First-principles data

With r2SCAN meta-GGA, we obtain for tetragonal LiBa$_{4}$CuO$_{10}$C$_{2}$ [No. 121] a highest phonon frequency of 1485 cm-1, a highest longitudinal phonon frequency at gamma of 1485 cm-1, a mean phonon frequency of 400 cm-1, a Debye temperature of the mean phonon frequency of 768 K, a widest phonon gap of 311 cm-1 and a zero point energy of 74.4 meV/atom.
With r2SCAN meta-GGA, we obtain for SrGaS3 [P-1] (at 600 K) a lattice thermal conductivity (a) of 0.84 W/(m K), a lattice thermal conductivity (b) of 1.2 W/(m K) and a lattice thermal conductivity (c) of 1.2 W/(m K).
With r2SCAN meta-GGA, we obtain for monoclinic NbNaO$_{2}$F$_{2}$ [No. 14] (calculated at 300 K) a median speed (heat carriers along the best direction) of 2.3 km/s and a median lifetime (heat carriers along the best direction) of 3.1 ps.
Calculations on holes in the valence band of tetragonal BeSiSb$_{2}$ [No. 122] with HSE06+SOC yield a Seebeck coefficient at 900 K (doping 1e+18 per cm³) of 396 μV/K, a Seebeck coefficient at 900 K (doping 1e+19 per cm³) of 361 μV/K and a Seebeck coefficient at 900 K (doping 1e+20 per cm³) of 186 μV/K.
With r2SCAN meta-GGA, we obtain for tetragonal CrAl$_{2}$S$_{4}$ [No. 82] (calculated at 600 K) a frequency below which heat is carried in 100 nm grains (50%) of 63 cm-1 and a frequency below which heat is carried in 100 nm grains (90%) of 160 cm-1.
Calculations on cubic Ir$_{7}$Sc$_{4}$Si$_{6}$ [No. 229] with r2SCAN meta-GGA yield a rms displacement along one axis at 0 K (Sc) of 0.048 Å, a rms displacement along one axis at 0 K (Ir) of 0.027 Å and a rms displacement along one axis at 0 K (Si) of 0.045 Å.
With r2SCAN+SOC, we obtain for tetragonal BeZnTe$_{2}$ [No. 115] a undoped Seebeck coefficient (900 K) of -120 μV/K.
With r2SCAN+SOC, we obtain for holes in As2P [C2/m] (remark: The undoped crystal's own electrons and holes change the coefficient by 10 μV/K or more up to 10¹⁸ per cm³ at 900 K, and the second set's often at heavier doping and lower temperature too. Those values hang on the gap, and on giving electrons and holes the same relaxation time. r2SCAN usually makes a gap too narrow. HSE06 gives these bands a gap of 1.47 eV) a Seebeck coefficient at 600 K (doping 1e+18 per cm³) of 631 μV/K, a Seebeck coefficient at 600 K (doping 1e+19 per cm³) of 434 μV/K, a Seebeck coefficient at 600 K (doping 1e+20 per cm³) of 242 μV/K and a Seebeck coefficient at 600 K (doping 1e+21 per cm³) of 85 μV/K.
With r2SCAN and r2SCAN+rVV10, we obtain for SnI2 [C2/m] an electronic permittivity of 7.42, a refractive index of 2.72, a birefringence of 0.286, a reflectance below the gap of 0.214, an electronic polarisability of 18.7 Å³ per formula unit and a highest polar longitudinal frequency of 142 cm-1.
With r2SCAN meta-GGA, we obtain for monoclinic Al$_{2}$SrGeO$_{6}$ [No. 15] (calculated at 300 K) a frequency below which heat is carried in 100 nm grains (50%) of 89 cm-1 and a frequency below which heat is carried in 100 nm grains (90%) of 375 cm-1.
Calculations on monoclinic Bi$_{4}$GdO$_{8}$ [No. 8] with r2SCAN meta-GGA yield a nearest neighbours (Bi–O) of 2.19 Å and a nearest neighbours (Gd–O) of 2.32 Å.
Calculations on electrons in HfPdSi [Pnma] with r2SCAN+SOC (remark: The undoped crystal's own electrons and holes change the coefficient by 10 μV/K or more up to 10²⁰ per cm³ at 300 K, up to 10²⁰ at 600 K and up to 10²¹ at 900 K, and the second set's often at heavier doping and lower temperature too. Those values hang on the overlap, and on giving electrons and holes the same relaxation time. HSE06 gives these bands no gap) yield a highest power factor over relaxation time (300 K) of 7.5 ×10¹⁰ W/(m K² s), a highest power factor over relaxation time (600 K) of 24 ×10¹⁰ W/(m K² s) and a highest power factor over relaxation time (900 K) of 32 ×10¹⁰ W/(m K² s).
With r2SCAN meta-GGA, we obtain for tetragonal RuCePO [No. 129] a net magnetic moment of 0.18 μB/atom. Experiment gives it a saturation moment per atom of 0.1075 μB (tetragonal ZrCuSiAs type, single crystal, along c, 2 K, SQUID magnetization).
Calculations on Sb 3d5/2 in cubic ordered In$_{0.25}$Ga$_{0.75}$Sb [No. 215] with HSE06 hybrid DFT yield a binding energy from the valence band top of 524.93 eV.
With r2SCAN+SOC, we obtain for electron transport in hexagonal La$_{3}$TeO$_{9}$B [No. 173] a Seebeck coefficient at 900 K (doping 1e+18 per cm³) of -696 μV/K, a Seebeck coefficient at 900 K (doping 1e+19 per cm³) of -498 μV/K, a Seebeck coefficient at 900 K (doping 1e+20 per cm³) of -301 μV/K and a Seebeck coefficient at 900 K (doping 1e+21 per cm³) of -117 μV/K.
Calculations on orthorhombic Ru$_{2}$CaO$_{6}$ [No. 62] (calculated at 600 K) with r2SCAN meta-GGA yield a cubic forces at classical thermal displacements percent of harmonic of 22, a four phonon percent of heat carrying phonons scattering of 7 and a tunnelling percent of conductivity of 19.